{"formula": "SrZrSbPO8", "sg": "Cm, monoclinic", "xc": "SevenNet-0 (machine-learned potential)", "min. optical phonon freq. at Γ (imag. as negative) [cm^-1]": -32.78}
{"formula": "In4B2P5Sb", "sg": "P3m1, trigonal", "xc": "rMS-RPBEl", "remark": "doubtful: it includes the strain energy of another functional's geometry", "heat of formation [eV/atom]": 0.2}
{"formula": "VNi5", "sg": "Cmmm, orthorhombic", "case": "+3% uniaxial strain along [001]", "xc": "WC", "density of states within about 0.2 eV of the Fermi energy [states/eV per atom]": 1.079}
{"formula": "CaOF", "sg": "C2/m, monoclinic", "case": "+3.6% biaxial strain in the (001) plane", "xc": "B3LYP", "calculated band gap [eV]": 6.0}
{"formula": "Pb2CdSnTe4", "sg": "I4/mmm, tetragonal", "xc": "r²SCAN", "energy difference ΔE with respect to the P4mm arrangement having 29% dissimilar-atom pairs [meV atom⁻¹]": 1.082}
{"formula": "Ta3W3Mo2", "sg": "Immm, orthorhombic", "case": "+1.2% uniaxial strain along [001]", "xc": "r²SCAN", "density of states within about 0.2 eV of the Fermi energy [states/eV per atom]": 0.474, "strain energy per atom [meV atom⁻¹]": 2.237, "tension-positive uniaxial stress [GPa]": 3.495}
{"formula": "Pb2TiO4", "sg": "I4/mmm, tetragonal", "xc": "MACE-MPA-0 (machine-learned potential)", "volume [Å^3/atom]": 14}
{"formula": "alpha-gallium oxide", "case": "+1.2% biaxial strain in the (10-10) plane", "xc": "HSE", "calculated band gap [eV]": 4.4, "lab value": "unstrained Ga2O3 (α, corundum, R-3c): band gap = 5.1 eV"}
{"formula": "Mg5Hg2Se7", "sg": "R3m, rhombohedral", "xc": "r²SCAN", "electron effective mass m* [m0]": 0.14}
{"formula": "NiAu2", "sg": "C2/m, monoclinic", "xc": "r²SCAN", "remark": "doubtful", "heat of formation [eV/atom]": 0.1}
{"formula": "YbPd2Pt", "sg": "P4/mmm, tetragonal", "case": "+0.8% biaxial strain in the (001) plane", "xc": "r²SCAN", "remark": "doubtful", "volume [Å^3/atom]": 17}
{"formula": "vanadium monoselenide", "sg": "P63/mmc, hexagonal", "xc": "GGA-PBEsol", "remark": "not the ground state", "volume [Å^3/atom]": 17, "lab value": "volume = 16.59 Å³/atom (diffraction)"}
{"formula": "TiMoReS6", "sg": "P3m1, trigonal", "xc": "DFT-LDA", "magnetic moment [Bohr magnetons per atom]": 0.0}
{"formula": "Zr2Co3Ni", "sg": "R-3m, rhombohedral", "case": "+1.5% biaxial strain in the (10-10) plane, other dimensions held", "xc": "optB88-vdW", "density of states within about 0.2 eV of the Fermi energy [states/eV per atom]": 1.296}
{"formula": "LaNiGa5", "sg": "P4/mmm, tetragonal", "xc": "SevenNet-0 (machine-learned potential)", "volume [Å^3/atom]": 19}
{"formula": "Cr2GeN", "sg": "P63/mmc, hexagonal", "case": "on the lattice of Ti2GeN", "xc": "r²SCAN", "magnetic moment [Bohr magnetons per atom]": 1.4}
{"formula": "C6H5I2N", "sg": "P212121", "case": "+2% biaxial strain in the (010) plane, other dimensions held", "xc": "r2SCAN+D3(BJ)-ATM", "strain energy per atom [meV atom⁻¹]": 0.610, "average in-plane stress (tensile positive) [GPa]": 0.301}
{"formula": "N2O", "sg": "Pnma", "case": "at 4 GPa", "xc": "HSE06+D3", "maximum first-shell bond length around oxygen [Å]": 1.185, "dilatation ΔV/V [%]": -23.12}
{"formula": "ScAuAg", "sg": "P4/mmm, tetragonal", "xc": "GGA-PBEsol", "density of states within about 0.2 eV of the Fermi energy [states/eV per atom]": 0.392, "arithmetic mean of the Voigt and Reuss shear moduli [GPa]": 44.44, "E_Hill [GPa]": 118.8, "elastic stiffness c11 [GPa]": 142.4, "elastic stiffness c12 [GPa]": 119.8, "elastic stiffness c13 [GPa]": 89.28}
{"formula": "Pb2ErNbO6", "sg": "Fm-3m, cubic", "xc": "r²SCAN", "magnetic moment [Bohr magnetons per atom]": 0.3}
{"formula": "Mo2SSe3", "sg": "Cm", "case": "at 1 GPa", "xc": "rev-vdW-DF2", "volume [Å^3/atom]": 20}
{"formula": "Fe3Co3Cu4", "sg": "P3m1, trigonal", "xc": "MACE-MPA-0 (machine-learned potential)", "arithmetic mean of the Voigt and Reuss shear moduli [GPa]": 45.60, "E_Hill [GPa]": 122.5, "elastic stiffness c11 [GPa]": 202.5, "elastic stiffness c12 [GPa]": 124.6, "elastic stiffness c13 [GPa]": 68.74, "elastic stiffness c33 [GPa]": 239.6}
{"formula": "C6H2B2Cl2Te4", "sg": "P-1, triclinic", "case": "at 2 GPa", "xc": "rVV10", "electron effective mass m* [m0]": 0.70}
{"formula": "TaNbC2", "sg": "P-6m2", "case": "at 5 GPa", "xc": "r²SCAN", "density of states within about 0.2 eV of the Fermi energy [states/eV per atom]": 0.347, "average Fermi velocity [10⁵ m/s]": 4.805}